colquiriite-type LiCaFeF6 (element: Li) was studied in r²SCAN+U, where its energy relative to competing phases after complete removal of lithium equals 20 meV per atom.
Within PBE, FePtSn (No. 38) is found to have a mass density of 11.73 g/cm3, an energy relative to competing phases of 252 meV per atom, a cohesive energy per atom of 4.67 eV atom⁻¹ and a DOS at the Fermi level of 0.59 per eV per atom.
Within HSE06, RbTl(SO4)2 (No. 155) is found to have a theoretical lowest direct bandgap of 3.92 eV.
potassium tetrabromopalladate(II) (K2PdBr4) (No. 123) was studied in r²SCAN+rVV10, where its mass density equals 3.67 g/cm3 and its cohesive energy per atom equals 3.07 eV atom⁻¹. Experiment gives it a density of 3.559 g/cm³.
Within r2SCAN, EuNiAl4Si2 (No. 123) is found to have an atomic volume of 17.2 Å^3/atom.
Sc2CF2 (P-3m1) was studied in r²SCAN+rVV10, where its compression modulus equals 89 GPa.
vacancy-ordered double perovskite cesium tellurium bromide was studied in AFQMC on cohesion (with the RPA's size correction), where its AFQMC atomization energy per atom equals 2.62 eV atom⁻¹ and its relative correlation contribution to the cohesive energy equals 50 %.
Within PBE, OsSeS (P213) is found to have a mass density of 10.06 g/cm3, an energy relative to competing phases of 18 meV per atom, a cohesive energy per atom of 4.95 eV atom⁻¹ and a DOS at the Fermi level of 0.04 per eV per atom.
Within r²SCAN+rVV10, Fe4Co2SiP (No. 115) is found to have an atomic volume of 10.6 Å^3/atom.
BaHf2O5 (No. 140) was studied in r2SCAN, where its mass density equals 8.80 g/cm3, its energy relative to competing phases equals 241 meV per atom and its cohesive energy per atom equals 7.09 eV atom⁻¹.
Within r2SCAN, Fe3AlO6 (No. 146) is found to have a ΔE_f of -2.06 eV atom⁻¹.
Within r2SCAN, W2CoNiSi2 (No. 63) is found to have a mass density of 12.45 g/cm3, a cohesive energy per atom of 6.16 eV atom⁻¹ and a DOS at the Fermi level of 0.50 per eV per atom.
LaPdAuInBi (No. 129) was studied in PBE, where its ΔE_f equals -0.62 eV atom⁻¹.
Within PBE, LaSc(BO3)2 (No. 163) is found to have an atomic volume of 12.1 Å^3/atom.
Within PBEsol+DMFT at 600 K with no U on the anions, paramagnetic, K2TcI6 (Fm-3m) (double counting: following, kelvin: 600) is found to have a maximum persistent local moment μ_loc (one Cartesian component, paramagnetic DMFT) of 2.7 Bohr magnetons and a max. local √⟨m_z²⟩ (DMFT) of 3.01 Bohr magnetons.
Ca3SiH2 (No. 62) was studied in r2SCAN, where its theoretical lowest direct bandgap equals 0.67 eV.
Within r²SCAN+U+rVV10, CoO(OH)2 (No. 19) is found to have a magnetization M of 0.00 Bohr magnetons per atom.
Within r2SCAN, Mn4H7 (No. 215) is found to have a theoretical electronic band gap of 0.00 eV.
Within r2SCAN, Na2BeB2O5 (No. 15) (metal: Na) is found to have a reductive stability limit versus sodium metal of 0.27 V, a specific capacity for the first step of reduction by sodium of 196 mAh/g, an oxidative decomposition voltage relative to sodium metal of 3.16 V and a first-step Na extraction capacity of 196 mAh/g.
Within DD-r²SCANH with spin-orbit coupling, lanthanum tantalum oxynitride (LaTaON2) (No. 24) is found to have a bandgap difference (lowest direct − fundamental, DD-r2SCANH) of 0.18 eV.
ScCo2Al (Fm-3m) was studied in r2SCAN, where its mass density equals 6.08 g/cm3, its energy relative to competing phases equals -1 meV per atom, its cohesive energy per atom equals 4.68 eV atom⁻¹ and its DOS at the Fermi level equals 0.09 per eV per atom.
Within r2SCAN, cadmium uranate (CdUO4) (No. 65) is found to have a compression modulus of 133 GPa.
KMnVO4 (R3c) was studied in r²SCAN+U, where its ΔE_f equals -2.32 eV atom⁻¹.
Heusler Co2HfSn (Fm-3m) was studied in PBE, where its magnetization M equals 0.50 Bohr magnetons per atom. Experimentally, it has a saturation moment per atom of 0.3875 μB.